Simulation summary

Task: estimate the MEAM (force field) result for Mn4Fe in I4/m (remark: not the ground state).
Answer: minimum optical phonon frequency ω_min at the Γ point (imaginary modes negative) 145.8 cm-1

Q: What does PET-OMat-S (machine-learned potential) give for Ti2WC2 in R3m?
A: The minimum optical phonon frequency ω_min at the Γ point (imaginary modes negative) is 131.2 cm-1.

Task: estimate the HSE06 result for TiIrZnCu in F-43m.
Answer: minimum optical phonon frequency ω_min at the Γ point (imaginary modes negative) 126.5 cm-1

Q: What does r²SCAN+D3(BJ) give for Pt2TiS2Se4 in P3m1 (-1.5% equibiaxial strain in (0001))?
A: The minimum optical phonon frequency ω_min at the Γ point (imaginary modes negative) is 24.57 cm-1.

Q: What does PBEsol give for W10AlNb in P-1?
A: The minimum optical phonon frequency ω_min at the Γ point (imaginary modes negative) is 131.6 cm-1.

Task: estimate the HSE06 result for AlSc2N3 in C2/m (shear strain of +0.75% between the [010] and [100] directions).
Answer: minimum optical phonon frequency ω_min at the Γ point (imaginary modes negative) 110.3 cm-1

Q: What does r²SCAN give for SnCdSTe in Pmm2?
A: The minimum optical phonon frequency ω_min at the Γ point (imaginary modes negative) is -37.09 cm-1.

Q: What does HSE06 give for InOsBa2O6 in Fm-3m (remark: not the ground state)?
A: The minimum optical phonon frequency ω_min at the Γ point (imaginary modes negative) is 57.55 cm-1.

Q: What does r²SCAN give for BeZn2Te3 in P3m1 (at 1 GPa)?
A: The minimum optical phonon frequency ω_min at the Γ point (imaginary modes negative) is 41.02 cm-1, the mean high-frequency relative permittivity is 7.491, the n_∞ (orientational average) is 2.737 and the Δn (n_e − n_o) is 0.018.

Task: estimate the PBEsol result for Ni2B in I4/mcm (+2% equibiaxial strain in (001)).
Answer: minimum optical phonon frequency ω_min at the Γ point (imaginary modes negative) 145.2 cm-1

Q: What does PET-MAD-S 1.6 (machine-learned potential) give for Ni2In-type AlZr2?
A: The minimum optical phonon frequency ω_min at the Γ point (imaginary modes negative) is 98.07 cm-1.

Q: What does PBEsol give for ordered Al0.8Ga0.2N in Immm (-1.2% equibiaxial strain in (001))?
A: The minimum optical phonon frequency ω_min at the Γ point (imaginary modes negative) is 172.0 cm-1, the mean high-frequency relative permittivity is 5.565 and the n_∞ (orientational average) is 2.359.

Task: estimate the PBEsol result for Pd8V3Nb in C2/m (constrained to the Ta3NbPd8 lattice) (remark: doubtful).
Answer: minimum optical phonon frequency ω_min at the Γ point (imaginary modes negative) 89.13 cm-1

Q: What does PBEsol give for KSrRhF6 in P312?
A: The minimum optical phonon frequency ω_min at the Γ point (imaginary modes negative) is -44.61 cm-1, the mean high-frequency relative permittivity is 2.417, the n_∞ (orientational average) is 1.555 and the Δn (n_e − n_o) is -0.015.

Task: estimate the SevenNet-0+D3(BJ) (machine-learned potential) result for AgIO3 in R3m.
Answer: minimum optical phonon frequency ω_min at the Γ point (imaginary modes negative) -97.71 cm-1

Task: estimate the PBEsol result for Pd5Sn in R32.
Answer: minimum optical phonon frequency ω_min at the Γ point (imaginary modes negative) 75.65 cm-1

Q: What does SevenNet-l3i5 (machine-learned potential) give for scheelite VLuO4 (at 20 GPa)?
A: The minimum optical phonon frequency ω_min at the Γ point (imaginary modes negative) is 117.3 cm-1.

Q: What does vdW-DF3-opt1 give for ScIrCoGa in F-43m?
A: The minimum optical phonon frequency ω_min at the Γ point (imaginary modes negative) is 176.0 cm-1.

Task: estimate the r²SCAN result for LiNaO in F-43m.
Answer: minimum optical phonon frequency ω_min at the Γ point (imaginary modes negative) 304.6 cm-1

Q: What does HSE12 give for α-MoB (+1.6% equibiaxial strain in (100))?
A: The minimum optical phonon frequency ω_min at the Γ point (imaginary modes negative) is 160.6 cm-1.

Q: What does HSE06 give for Mg2Ni3W in P4/mmm?
A: The minimum optical phonon frequency ω_min at the Γ point (imaginary modes negative) is 93.07 cm-1.

Experiment gives unstrained Si (Fd-3m) a thermal conductivity of 146 W/(m K) (295 K, time-domain thermoreflectance). Experiment gives unstrained Si (cubic, Fd-3m) a thermal conductivity of 1.56 W/(cm K). Experiment gives unstrained Si (diamond, Fd-3m) a thermal conductivity of 1.5 W/(cm K).
Q: What does PET-OMat-S (machine-learned potential) give for hexagonal diamond Si (-1.5% equibiaxial strain in (0001))?
A: The minimum optical phonon frequency ω_min at the Γ point (imaginary modes negative) is 104.1 cm-1, the lattice thermal conductivity at 300 K, averaged over x, y and z is 112.1 W/(m·K), the 300 K lattice thermal conductivity (LTC) transverse to the c axis is 116.8 W/(m·K), the κ_L along the c axis at 300 K is 102.9 W/(m·K) and the average lattice thermal conductivity of the isotopically pure crystal at 300 K is 118.2 W/(m·K).

Q: What does SevenNet-l3i5 (machine-learned potential) give for Sc3MgO in Pm-3m?
A: The minimum optical phonon frequency ω_min at the Γ point (imaginary modes negative) is 82.89 cm-1.

Q: What does r²SCAN+D3(BJ)-ATM give for CaS2 in C2/c?
A: The minimum optical phonon frequency ω_min at the Γ point (imaginary modes negative) is 97.53 cm-1, the mean high-frequency relative permittivity is 5.919 and the n_∞ (orientational average) is 2.433.